[HSE06] cubic spinel CuIn5S8: calculated least direct gap = 1.17 eV; vs experimental value: CuIn5S8 (alloy, Fd-3m): smallest direct gap 1.62 eV (300 K, photoresponse edge of a surface barrier)
[HSEsol] Al2SbP in I-42d: calculated least direct gap = 1.71 eV, density = 3.57 g/cm³, energy above competing phases = 34 meV/atom
[HSE06] EuBr2 in Fm-3m: calculated least direct gap = 3.58 eV, calculated band gap with spin-orbit coupling = 3.30 eV
[HSE06] 9R-BaGeO3: calculated least direct gap = 3.90 eV
[HSE06] strontium calcium silicide SrCaSi in Pnma: calculated least direct gap = 0.86 eV
[HSE06] Mg2Ga2Te5 in C2: calculated least direct gap = 2.26 eV, calculated band gap with spin-orbit coupling = 2.01 eV, density = 4.59 g/cm³, energy above competing phases = 24 meV/atom
[HSE06] PtSi3P2 in P1: calculated least direct gap = 1.70 eV
[HSE06] imiterite (Ag2HgS2): calculated least direct gap = 1.41 eV
[HSE06] Ag2ZnSiTe4 in I-4: calculated least direct gap = 1.52 eV
[r2SCAN+U+rVV10] lithium copper iron oxide Li5Cu2Fe5O12 in C2: calculated least direct gap = 1.54 eV
[HSE06] Mg2AsN3 in Cmc21: calculated least direct gap = 4.29 eV, calculated band gap with spin-orbit coupling = 4.16 eV, density = 3.85 g/cm³, energy above competing phases = -87 meV/atom
[HSE06] mercury cadmium telluride HgCd3Te4 in I-42m: calculated least direct gap = 1.15 eV; vs experimental value: Cd0.75Hg0.25Te (alloy, F-43m): optical gap 1.03 eV (film, electrodeposited, annealed at 300 C, optical absorption)
[HSE06] Ag2HgGeTeS3 in Cm: calculated least direct gap = 0.91 eV, density = 5.84 g/cm³, energy above competing phases = 41 meV/atom
[HSE06] lithium gallium oxide LiGaO2 in Pna2_1: calculated least direct gap = 5.12 eV; vs experimental value: band gap 5.6 eV (powder, optical band gap)
[HSE06] lanthanum palladium oxide La2Pd2O7 in Fd-3m: calculated least direct gap = 2.53 eV, calculated band gap with spin-orbit coupling = 2.03 eV
[HSE06] orthorhombic Y2W3O12 in Pbcn: calculated least direct gap = 6.23 eV, calculated band gap with spin-orbit coupling = 6.16 eV